DFT results

1. kagome FeGe, uniaxial [11$\bar{2}$0] strain of +2.4%: GGA-PBEsol magnetic moment 0.64 μB/atom [expt.: FeGe (P213): net moment 0.5 μB/atom (on a bulk sample)]
2. Ca-Cd-Ga compound CaCdGa$_3$ [I$\bar{4}$m2]: DFT-LDA formation energy -0.38 eV/atom
3. Fe$_8$Co$_4$GaGe$_3$ (iron cobalt gallium germanide) [P$\bar{4}$3m]: SevenNet-l3i5 (machine-learned potential) volume 11.7 Å³/atom
4. MgHg$_2$Te$_3$ (magnesium mercury telluride) [P$\bar{3}$m1]: GGA-PBEsol volume 27.0 Å³/atom
5. C$_6$N$_{12}$O$_{16}$ [P2$_1$/c], external pressure of 1 GPa: HSE06+D3 lattice constant a 9.403 Å, lattice constant b 9.380 Å, lattice constant c 8.856 Å, density 2.150 g/cm³, mean distance to the nearest neighbour 1.248 Å, shortest distance from N to its first shell of neighbours 1.200 Å [expt.: C6N12O16 (P21/c): a = 9.667, b = 9.63, c = 9.056 Å (single crystal, 298 K, single-crystal X-ray diffraction, on the paper's own axes)]
6. LaCoAs [I41md]: HSE (remark: doubtful: a missing or small moment may come from starting with too little spin, or none) calculated band gap 0.00 eV
7. C$_{26}$H$_{18}$Se$_2$ [P$\bar{1}$]: rVV10 (remark: doubtful: the cell isn't fully relaxed) calculated band gap 1.83 eV
8. Cd$_4$SnS$_3$Se$_2$ [C2/m]: r²SCAN volume 22.2 Å³/atom
9. Ba-Rh-Au compound Ba$_4$RhAu [C2/m]: r²SCAN density 5.042 g/cm³, mean distance to the nearest neighbour 3.084 Å, lattice constant a 16.95 Å, lattice constant b 4.590 Å, lattice constant c 8.067 Å, β of the conventional cell 116.9 °
10. In$_4$C$_2$SSe [I$\bar{4}$]: HSE calculated smallest direct gap 1.307 eV, hole mass (harmonic mean over directions) 0.223 m_e
11. SiNH$_6$F [R3m], external pressure of 2 GPa: HSE06+D3 (remark: doubtful: two programs disagree under rev-vdW-DF2) lattice constant c 14.28 Å, shortest distance from H to its first shell of neighbours 1.049 Å
12. orthorhombic CaCdTi4O8 [Amm2]: DFT-LDA density of states within about 0.4 eV of the Fermi level 0.448 states/eV per atom
13. C14H12N2Se4 [P-1], at 2 GPa: r²SCAN+D3(BJ) calculated band gap 0.51 eV
14. Au$_3$Sb$_2$ (gold antimonide) [Ibam]: HSE volume 22.4 Å³/atom
15. KCaHgSb (potassium calcium mercury antimonide) [P$\bar{4}$3m]: HSE calculated smallest direct gap 1.431 eV, hole mass (harmonic mean over directions) 0.382 m_e
16. C$_8$H$_{10}$N$_2$O$_6$ [P1], external pressure of 1.5 GPa: MS-B86bl calculated smallest direct gap 3.218 eV
17. NbRuCu4 [F-43m]: r²SCAN bulk modulus 212 GPa
18. CaMgHg2Zn3S7 [Cm], at 1 GPa: HSE calculated band gap 2.44 eV
19. Hg$_3$S$_2$Se [R3m], constrained to the Cd$_3$S$_2$Se lattice: r²SCAN0 calculated band gap 0.90 eV
20. Ca8Li6AlCd [Cmmm]: SevenNet-l3i5 (machine-learned potential) bulk modulus 21 GPa
21. ZrTiSn$_2$Se$_2$ (zirconium titanium tin selenide) [P4mm], external pressure of 4 GPa: N12 volume 19.6 Å³/atom
22. α-Pd$_3$Nb, external pressure of 8 GPa: WC density of states within about 0.2 eV of the Fermi level 0.463 states/eV per atom, mean Fermi velocity 4.622 10⁵ m/s
23. C$_2$H$_6$Cl$_5$TaTe [Cmc2$_1$], external pressure of 4 GPa: HLE17 hole mass (harmonic mean over directions) 1.507 m_e
24. Mg-Pt-Ag compound Mg$_6$Pt$_2$Ag [P$\bar{3}$m1]: SCAN+rVV10 density of states within about 0.2 eV of the Fermi level 0.336 states/eV per atom
25. Mn3IrRhSe8 [Cm], at 1 GPa: PBEsol+DMFT (remark: not the ground state) largest lasting moment of a d shell in the paramagnet 4.224 μB, largest instantaneous moment of a d shell 4.294 μB
26. La3Zr3Pd8 [R3]: PET-OMAD-S (machine-learned potential) shear modulus (Hill average) 11.08 GPa, Young's modulus (Hill average) 32.00 GPa, elastic constant C11 111.5 GPa, elastic constant C12 93.07 GPa, elastic constant C13 73.70 GPa, elastic constant C33 145.2 GPa
27. W-Ir-Rh-Al compound W$_2$IrRh$_3$Al$_2$ [Amm2]: GGA-PBEsol volume 13.8 Å³/atom
28. Pd-Cu-Sn compound Pd$_2$CuSn [Pmmm], external pressure of 4 GPa: GGA-PBEsol density of states within about 0.4 eV of the Fermi level 0.453 states/eV per atom, enthalpy relative to the P4/mmm structure 29.67 meV/atom
29. MgNb$_2$S$_4$ (magnesium niobium sulfide) [Pnnm]: HSE volume 17.8 Å³/atom
30. Ca-Ir-Al compound CaIr$_2$Al$_7$ [I4/mmm]: GGA-PBEsol (remark: without LO-TO splitting) highest zone-center phonon 367 cm-1
31. Nb6Fe7 [R-3m], at 2 GPa: r²SCAN density of states within about 0.4 eV of the Fermi level 0.921 states/eV per atom, spin polarisation near the Fermi level 5.01 %, largest spin moment on one atom 2.347 μB
32. HgCd$_5$SSe$_5$ [R3]: Stillinger-Weber (force field) (remark: without LO-TO splitting) highest zone-center phonon 343 cm-1